Calculated properties

Crystal, Symmetry, Method, Cell volume per atom [Å^3/atom], experiment
cubic LiNiZnSi, "F4̄3m, No. 216", r2SCAN, 11.6, -
Pt3TlAs, P4mm, r2SCAN, 18.9, -
CuCrS2, R3m, r2SCAN, 16.3, "volume 16.20 Å³/atom (4 K, diffraction)"
tetragonal MgGa₂S₄ (magnesium gallium sulfide), "I4̄, No. 82", r2SCAN, 22.2, MgGa2S4 (C2/c): volume 20.81 Å³/atom (diffraction)
tetragonal PbBeF₄ (lead tetrafluoroberyllate), "I4̄, No. 82", r2SCAN+rVV10, 11.7, PbBeF4 (Pnma): volume 12.91 Å³/atom (diffraction)
cubic Rb₂ScInF₆, "Fm3̄m, No. 225", r2SCAN+rVV10, 18.9, -
TiRuH, P4/mmm, r2SCAN, 10.6, -
cubic Mg₂RuH₆, "Fm3̄m, No. 225", r2SCAN, 8.0, -
hexagonal SrCuGe, "P6₃/mmc, No. 194", r2SCAN+rVV10, 23.0, -
monoclinic potassium hexabromotellurate(IV), -, r2SCAN+rVV10, 33.0, volume 33.61 Å³/atom (diffraction)
trigonal BaIn₂H₂, "P3̄m1, No. 164", r2SCAN, 21.4, -
rocksalt terbium monobismuthide, -, r2SCAN+rVV10, 31.2, volume 30.96 Å³/atom (diffraction)
orthorhombic Sr₂CaICl₅, "Pca2₁, No. 29", r2SCAN+rVV10, 28.9, -
trigonal Li₂GeF₆ (lithium hexafluorogermanate), "P3̄1m, No. 162", r2SCAN, 9.6, Li2GeF6 (P321): volume 10.48 Å³/atom (diffraction)
orthorhombic Sm₄O₄S₃, "Amm2, No. 38", r2SCAN, 18.1, -
monoclinic InAlS₂, "C2/c, No. 15", r2SCAN+rVV10, 24.5, -
tetragonal YbZr₃Ag₂, "P4/mmm, No. 123", PBE, 22.5, -
cubic BaSbO₃, "Pm3̄m, No. 221", r2SCAN, 15.2, -
Li2CdSnS4, I-42m, r2SCAN, 22.7, "Li2CdSnS4 (Pmn21): volume 22.48 Å³/atom (296 K, diffraction)"
cubic LiY₂Ga, "Fm3̄m, No. 225", PBEsol, 22.6, -
orthorhombic K₂AuNbO₄, "Amm2, No. 38", r2SCAN, 16.0, -
trigonal RbLiHg₂Sb₂, "P3̄m1, No. 164", r2SCAN, 30.4, -
NASICON-type Na₄Zr₂Ge₃O₁₂, -, r2SCAN, 13.8, Na4Zr2Ge3O12 (R-3): volume 13.77 Å³/atom (diffraction)
monoclinic Ti₂O₃(OH)₂·2H₂O, "C2/m, No. 12", r2SCAN+rVV10, 8.4, -